Calculated properties

Calculations on FePd2 (P-3m1) with MS2 yield a net magnetic moment μ of 1.3 μ_B/atom.

With PET-MAD-S 1.6 (machine-learned potential), we obtain for Ca4PBiO (No. 107) a mean atomic volume of 24 Å³/atom.

Calculations on rutile TiO2 (P42/mnm) (+1.5% uniaxial strain along [110]) with GW (G0W0 from PBE) yield a calculated band gap of 3.2 eV. Experiment gives unstrained TiO2 (rutile, P42/mnm) a band gap of 3.03 eV (bulk).

With PBEsol+D3(BJ), we obtain for cubic diamond (C) (biaxially strained by +3% in the (110) plane, cell otherwise fixed) a frequency of the lowest Γ-point optical mode (negative values denote imaginary frequencies) of 1207 cm-1.

With PET-OMat-S (machine-learned potential), we obtain for the zirconium molybdenum nitride ZrMoN2 (No. 164) a frequency of the lowest Γ-point optical mode (negative values denote imaginary frequencies) of 144.9 cm-1.

With DFT-HSE06, we obtain for the neodymium copper oxide Nd2CuO4 (No. 139) (-0.75% isotropic strain within the (001) plane) a net magnetic moment μ of 0.8 μ_B/atom.

Calculations on the hafnium zirconium nitride HfZr2N3 (No. 63) with DFT-PBEsol yield a formation energy of -2.0 eV/atom.

With DFT-r2SCAN, we obtain for the lutetium aluminum oxide LuAlO3 (No. 194) a lattice constant a of 3.376 Å, a cell length c of 11.49 Å, a volumetric mass density of 7.319 g/cm^3, a mean NN distance of 1.925 Å, a shortest Al–neighbor distance in the first coordination shell of 1.820 Å and a maximum distance from Al to its first-shell neighbors of 1.949 Å. Experimentally, LuAlO3 (P63/mmc) has a = 3.614, c = 10.5 Å. Experimentally, LuAlO3 (perovskite, Pnma) has a density of 8.34 g/cm³ (single crystal).

Calculations on the sodium lithium copper sulfide NaLi2CuS2 (No. 187) with DFT-PBEsol yield a mean atomic volume of 15 Å³/atom.

With PET-OMat-S (machine-learned potential), we obtain for the Co-Cu-Al compound Co3Cu3Al2 (No. 166) a frequency of the lowest Γ-point optical mode (negative values denote imaginary frequencies) of 113.5 cm-1.

Calculations on Sb4GaAlAs6 (No. 156) with DFT-PBEsol yield a volumetric mass density of 4.872 g/cm^3, a mean NN distance of 2.592 Å, a lattice constant a of 3.930 Å, a cell length c of 26.33 Å and a Sb-site bond length averaged over the 4 nearest neighbours of 2.883 Å.

Calculations on 2H-SiC (No. 186) (-2.25% axial strain in the [11-20] direction) with rev-vdW-DF2 yield a mean atomic volume of 10 Å³/atom. When unstrained SiC (P63mc) is measured, the volume is 10.34 Å³/atom (diffraction).

Calculations on NaLaSi4 (Pmmm) with PET-MAD-S 1.6 (machine-learned potential) yield a formation energy of -0.3 eV/atom.

Calculations on In2GaNAs2 (P3m1) with PET-OMAD-S (machine-learned potential) yield a formation energy of 0.1 eV/atom.

Calculations on Al2SbAs (No. 115) (constrained to the Ga2SbAs lattice) with SevenNet-0 (machine-learned potential) yield a bulk modulus B of 54 GPa.

With DFT-PBE, we obtain for SnSi4C5 (No. 160) (at 12 GPa) a relative change in volume ΔV/V0 of -5.530 %.

With PBE+U, we obtain for the rubidium cobalt gallium fluoride RbCoGaF6 (No. 74) a formation energy of -2.8 eV/atom.

With DFT-PBEsol, we obtain for the manganese nickel oxide MnNiO2 (No. 123) a net magnetic moment μ of 1.4 μ_B/atom.

With rev-vdW-DF2, we obtain for Ge8SSe7 (No. 6) (biaxially strained by +2.4% in the (001) plane, cell otherwise fixed) a mean NN distance of 2.556 Å, a shortest S–neighbor distance in the first coordination shell of 2.444 Å and a maximum distance from S to its first-shell neighbors of 2.511 Å.

Calculations on the hafnium ruthenium nitride HfRuN2 (No. 187) with DFT-PBE yield a frequency of the lowest Γ-point optical mode (negative values denote imaginary frequencies) of -431.9 cm-1.

Calculations on the calcium titanium oxide CaTiO3 (No. 38) with WC (remark: doubtful: it includes the strain energy of another functional's geometry) yield an energy relative to the P4mm phase of 4.69 meV atom⁻¹.

With rSCAN, we obtain for zinc-blende CdTe (No. 216) (+3.6% [001] uniaxial strain, lateral dimensions fixed) a frequency of the lowest Γ-point optical mode (negative values denote imaginary frequencies) of 127.3 cm-1.

With r2SCAN+rVV10, we obtain for Ge4SSe2Te (No. 8) a formation energy of -0.2 eV/atom.

With DFT-PBEsol, we obtain for the tantalum arsenide TaAs (No. 109) (+1.5% isotropic strain within the (110) plane) a frequency of the lowest Γ-point optical mode (negative values denote imaginary frequencies) of 117.9 cm-1.